Calculated properties

Crystal & Symmetry & Case & Functional & Remark & Result & measured \\
\hline
cubic CuAl2O4 (copper aluminate) & Fd-3m & substitutional S impurity at the O site (SO), 1 of 16 replaced & PBEsol & - & electronic density of states near the Fermi level (within about 0.4 eV) 0.481 states/eV per atom; DOS spin polarization near EF -38.47 %; net μ_spin per cell 2.004 μ_B; maximum local spin moment 0.544 μ_B & - \\
cubic Ba2PtInO6 & Fm-3m & neutral Ba vacancy (VBa), relative to the pure elements, supercell of 30 atoms & HSE06 & doubtful: it includes the strain energy of another functional's geometry & formation energy 9.7 eV & - \\
monoclinic Cu3AgGa2Al2Te8 & C2 & - & GW (G₀W₀@r2SCAN) & - & calculated E_gap 0.9 eV & - \\
La2YSc & R3m & (11-20) surface, 3.5 Å film & r2SCAN+SOC & - & E_vac − EF 2.7 eV & - \\
tetragonal Ti3IrO & I4/mcm & neutral Ti vacancy (VTi) (14-fold site), 30-atom host supercell & r2SCAN & - & mean outward NN displacement Δr around the defect 0.008 Å; largest displacement of a host atom 0.100 Å & - \\
(001)-oriented tetragonal Na4SnSe4 surface & P-421c & film thickness 3.6 Å & r2SCAN & - & ⟨dNN⟩ 2.695 Å; extent of the slab's atomic coordinates along the surface normal 2.421 Å; minimum interatomic distance 2.578 Å & - \\
tetragonal Mg2HgZn2Se5 & I-4m2 & substitutional I impurity at the Se site (ISe) (next to 4 Mg), 1 of 25 replaced & PBEsol & - & substitution energy 1.3 eV & - \\
(110)-oriented tetragonal Ti2Al3 surface & P4/m & film thickness 17.7 Å & PBEsol & - & surface energy σ 2.4 J m-2 & - \\
Ti4CuBi2 & I4/mcm & - & PET-MAD-S 1.6 (machine-learned potential) & - & G_Hill 38.99 GPa; Hill-averaged Young's modulus 101.8 GPa; C11 142.5 GPa; C12 51.58 GPa; C13 63.40 GPa; C33 144.2 GPa & - \\
orthorhombic Cu3PS2Se2 & Pmn21 & substitutional Sb impurity at the Se site (SbSe) (site 1 of 2), 1 of 8 replaced & r2SCAN+D4 & doubtful: it includes the strain energy of another functional's geometry & substitution energy 1.4 eV & - \\
(10-10)-oriented hexagonal Zr3Ru2NiGa3 surface & P-62m & film thickness 18.4 Å & optPBE-vdW & - & E_vac − EF 4.1 eV & - \\
(100)-oriented tetragonal Mg2Rh2Si surface & P4/mbm & film thickness 9.1 Å & r2SCAN & - & electronic density of states near the Fermi level (within about 0.2 eV) 0.515 states/eV per atom & - \\
cubic Au3Cu & Pm-3m & substitutional Ge impurity at the Cu site (GeCu), 1 of 8 replaced & PBEsol & - & electronic density of states near the Fermi level (within about 0.4 eV) 0.323 states/eV per atom & - \\
orthorhombic antiperovskite Ba3SiO & - & substitutional N impurity at the O site (NO), 1 of 8 replaced & HSE06 & - & calculated width of the largest electronic gap close to EF 0.625 eV; calculated energy separation between the highest filled and lowest empty states 0.000 eV & undoped Ba3SiO (orthorhombic inverse perovskite, Pnma): band gap 0.62 eV (ceramic, 300 K, diffuse reflectance) \\
Sc2RhGa8 & Cmmm & Hf substituting for Sc, 1 in 6 & PBEsol & - & substitution energy 0.6 eV & - \\
orthorhombic Ti2NbAl3 & Cmmm & - & optB86b-vdW & - & electronic density of states near the Fermi level (within about 0.2 eV) 0.699 states/eV per atom & - \\